Calculations on Ba2CaWO6 (I4/m) with PBE yield a lowest optical phonon frequency at Γ (imaginary shown as negative) of 23.29 cm⁻¹, a one-third of the trace of the high-frequency dielectric tensor of 4.472, an orientationally averaged refractive index in the long-wavelength limit of 2.115 and an optical birefringence (extraordinary minus ordinary) of 0.016.
With PBE, we obtain for FeLaSi (P4/nmm) (-1% uniaxial deformation along [110]) a V/N of 20.3 Å³/atom.
Calculations on Sn2ZrTiO6 (Pmm2) with r2SCAN (remark: doubtful) yield an average electron effective mass of 1.48 m_e.
Calculations on Ag₂Pd₄Eu₃Sb₅ (Pmmn) with PBE+U yield a lattice constant a of 4.556 Å, a b-axis length of 13.78 Å and a unit-cell edge length c of 10.72 Å.
Calculations on HgRbF₃ (Pm3̄m) with PBE yield a V/N of 19.8 Å³/atom. In experiments on HgRbF3 (Pm-3m), the volume is 17.86 Å³/atom (diffraction).
Calculations on TiNi2Ag (Fm-3m) with PBE yield a V/N of 13.7 Å³/atom.
With PBEsol, we obtain for beta-Si₃N₄ (P6₃/m) a ΔEf of -1.39 eV/atom. Measurements on it find a formation enthalpy of -828 kJ/mol (powder, 298.15 K, fluorine combustion calorimetry).
With HSE06@PBE, we obtain for In3AlGa2N6 (P31m) a calculated Eg^dir of 1.468 eV.